Q: What does r2SCAN give for Si substituting for P (Si_P) in H2 K1 O3 P1 Te1 [Cm] (1 in 4)?
A: The calculated largest energy gap near the Fermi level is 3.364 eV and the calculated energy gap between occupied and unoccupied states is 0.000 eV.

Q: What does r2SCAN give for a neutral Te monovacancy (V_Te) (next to 2 Bi and 1 In) in a sheet of Bi2 In1 Sb1 Te6 (20-atom cell)?
A: The calculated largest energy gap near the Fermi level is 0.472 eV and the calculated energy gap between occupied and unoccupied states is 0.472 eV.

Q: What does HSEsol give for Cl substituting for O (site 2 of 2) in a sheet of MoO2Br2 (25% Cl) (remark: doubtful)?
A: The calculated largest energy gap near the Fermi level is 1.000 eV.

Experimentally, Al1 N1 (P63mc) has a band gap of 6.28 eV (wurtzite, 300 K).
Task: estimate the r2SCAN result for Al1 N1.
Answer: calculated largest energy gap near the Fermi level 4.936 eV and calculated energy gap between occupied and unoccupied states 4.936 eV

Task: estimate the PBE+D3(BJ) result for P1 S5 Se2 W4 [Cm] (far pair).
Answer: calculated largest energy gap near the Fermi level 0.474 eV and calculated energy gap between occupied and unoccupied states 0.000 eV

Q: What does HSE06 give for Al substituting for Si (Al_Si) in ordered MgSn0.5Si0.5O3 [R3] (1 in 4)?
A: The calculated largest energy gap near the Fermi level is 5.129 eV, the calculated energy gap between occupied and unoccupied states is 0.000 eV, the net magnetic moment of the simulation cell (spin only) is 1 Bohr magnetons and the largest local magnetic moment (spin contribution) is 0.071 Bohr magnetons.

Task: estimate the r2SCAN result for ordered MoS0.5Se1.5 [P3m1] (under -0.75% of biaxial strain in the (0001) plane).
Answer: calculated largest energy gap near the Fermi level 0.796 eV and calculated energy gap between occupied and unoccupied states 0.796 eV

Q: What does HSE06@PBE give for a neutral O monovacancy (V_O) (site 3 of 6) in ordered Hf0.25Zr0.75O2 [Amm2] (24-atom cell)?
A: The calculated largest energy gap near the Fermi level is 3.757 eV and the calculated energy gap between occupied and unoccupied states is 2.005 eV.

In experiments on undoped Cl1 Tl1 (Pm-3m), the band gap is 3.2 eV (single crystal, luminescence excitation spectra).
Q: What does HSE06 give for a neutral Cl monovacancy (V_Cl) in Cl1 Tl1 [Fm-3m] (32-atom cell)?
A: The calculated largest energy gap near the Fermi level is 2.226 eV, the calculated energy gap between occupied and unoccupied states is 0.000 eV, the net magnetic moment of the simulation cell (spin only) is 1 Bohr magnetons and the largest local magnetic moment (spin contribution) is 0.040 Bohr magnetons.

Q: What does LDA give for a neutral O monovacancy (V_O) (next to 5 Mg and 1 Zn) in ordered Mg0.8Zn0.2O [C2/m] (30-atom cell)?
A: The calculated largest energy gap near the Fermi level is 2.777 eV and the calculated energy gap between occupied and unoccupied states is 2.777 eV.

Q: What does HSE06@PBE give for neutral antisite Si on the Ge sublattice (Si_Ge) in ordered Si0.5Ge0.5O2 [Cmmm] (24-atom cell)?
A: The calculated largest energy gap near the Fermi level is 4.713 eV and the calculated energy gap between occupied and unoccupied states is 4.713 eV.

Q: What does SCAN give for a neutral Li interstitial in Ge2N2O [Cmc21] (30-atom cell)?
A: The calculated largest energy gap near the Fermi level is 2.932 eV and the calculated energy gap between occupied and unoccupied states is 0.000 eV.

Task: estimate the WC result for a neutral Y monovacancy (V_Y) (site 1 of 2) in ordered YSc1.5In0.5N3 [Cm] (24-atom cell).
Answer: calculated largest energy gap near the Fermi level 1.102 eV and calculated energy gap between occupied and unoccupied states 0.000 eV

Measurements on Bi2GeO5 (orthorhombic, Cmc21) find an optical gap of 3.35 eV (powder, nanostructure, from absorption edge near 370 nm, nanosheet microflowers, UV-vis diffuse reflectance).
Q: What does HSE06 give for Si substituting for Ge in Bi2GeO5 [Cmc21] (1 in 4)?
A: The calculated largest energy gap near the Fermi level is 3.860 eV and the calculated energy gap between occupied and unoccupied states is 3.860 eV.

In the lab, undoped ZnS (4H, P63mc) shows a band gap of 3.85 eV.
Q: What does HSEsol give for a neutral S monovacancy (V_S) (site 1 of 2) in 4H-ZnS (under +2.4% of biaxial strain in the (0001) plane, 32-atom cell)?
A: The calculated largest energy gap near the Fermi level is 2.286 eV and the calculated energy gap between occupied and unoccupied states is 2.286 eV.

Q: What does r2SCAN give for I substituting for S (I_S) (site 2 of 3) in Cd4 S3 Se3 Zn2 [P3m1] (1 in 9)?
A: The calculated largest energy gap near the Fermi level is 1.005 eV and the calculated energy gap between occupied and unoccupied states is 0.000 eV.

Task: estimate the PBEsol result for neutral antisite Zn on the Hg sublattice (Zn_Hg) (next to 4 S) in ordered Hg0.4Zn0.6S0.8Se0.2 [Cm] (30-atom cell).
Answer: calculated largest energy gap near the Fermi level 0.532 eV and calculated energy gap between occupied and unoccupied states 0.532 eV

Task: estimate the HSE06 result for a neutral N vacancy in B2NAs [P-4m2] (32-atom cell).
Answer: calculated largest energy gap near the Fermi level 0.594 eV, calculated energy gap between occupied and unoccupied states 0.000 eV, net magnetic moment of the simulation cell (spin only) 1 Bohr magnetons and largest local magnetic moment (spin contribution) 0.092 Bohr magnetons

Q: What does HSE06 give for S substituting for Se (S_Se) (site 8 of 8) in ordered Cd0.625Hg0.25Zn0.125Se [P1] (1 in 16)?
A: The calculated largest energy gap near the Fermi level is 1.143 eV and the calculated energy gap between occupied and unoccupied states is 1.143 eV.

Task: estimate the rev-vdW-DF2 result for neutral interstitial La (La_i) in La2 Lu1 O6 Y1 [Pm] (30-atom cell).
Answer: calculated largest energy gap near the Fermi level 3.088 eV and calculated energy gap between occupied and unoccupied states 0.000 eV

Q: What does PBE0 give for ordered W0.5Mo0.5STe [P3m1]?
A: The calculated largest energy gap near the Fermi level is 1.552 eV and the calculated energy gap between occupied and unoccupied states is 1.552 eV.

Q: What does PBE0 give for a neutral P monovacancy (V_P) in K4 P2 Zn1 [R-3m] (under +1% of biaxial strain in the (0001) plane, 28-atom cell) (remark: doubtful)?
A: The calculated largest energy gap near the Fermi level is 1.258 eV and the net magnetic moment of the simulation cell (spin only) is 1 Bohr magnetons.

Task: estimate the PBE result for a neutral Al monovacancy (V_Al) (site 1 of 2) in ordered AlTa0.5Nb0.5N2O [P1] (30-atom cell).
Answer: calculated largest energy gap near the Fermi level 2.468 eV and calculated energy gap between occupied and unoccupied states 0.000 eV

Q: What does PBEsol give for neutral antisite Bi on the vanadium sublattice (Bi_V) in tetragonal scheelite BiVO4 (24-atom cell)?
A: The calculated largest energy gap near the Fermi level is 1.093 eV and the calculated energy gap between occupied and unoccupied states is 1.093 eV.

In experiments on PbSe (Fm-3m), the band gap is 0.28 eV (cubic, direct).
Q: What does optB86b-vdW give for B1 PbSe?
A: The calculated largest energy gap near the Fermi level is 0.363 eV and the calculated energy gap between occupied and unoccupied states is 0.363 eV.

Task: estimate the HSE03 result for a neutral O vacancy (next to 2 Si) in TiSi2O6 [C222] (36-atom cell).
Answer: calculated largest energy gap near the Fermi level 4.848 eV and calculated energy gap between occupied and unoccupied states 4.848 eV

Q: What does GLLB-SC give for a sheet of BiSb3Se2Te4?
A: The calculated largest energy gap near the Fermi level is 1.257 eV and the calculated energy gap between occupied and unoccupied states is 1.257 eV.

Task: estimate the PBE0 result for Al5 In1 N6 [P3m1].
Answer: calculated largest energy gap near the Fermi level 3.472 eV and calculated energy gap between occupied and unoccupied states 3.472 eV

Q: What does LDA give for a neutral interstitial H atom (H_i) in C2 Hf1 Si1 [R3m] (28-atom cell)?
A: The calculated largest energy gap near the Fermi level is 1.194 eV and the calculated energy gap between occupied and unoccupied states is 0.000 eV.

Task: estimate the PBEsol result for Sn substituting for Nb (Sn_Nb) in ordered LiTa0.5Nb0.5O3 [R3] (1 in 4).
Answer: calculated largest energy gap near the Fermi level 3.407 eV and calculated energy gap between occupied and unoccupied states 0.000 eV

Q: What does LDA give for Ge1 O8 Ti3 [C2/m]?
A: The calculated largest energy gap near the Fermi level is 1.251 eV and the calculated energy gap between occupied and unoccupied states is 1.251 eV.

Task: estimate the LDA result for a neutral interstitial O atom (O_i) in ordered Sc0.5Al0.5N [R-3m] (28-atom cell).
Answer: calculated largest energy gap near the Fermi level 1.071 eV and calculated energy gap between occupied and unoccupied states 1.071 eV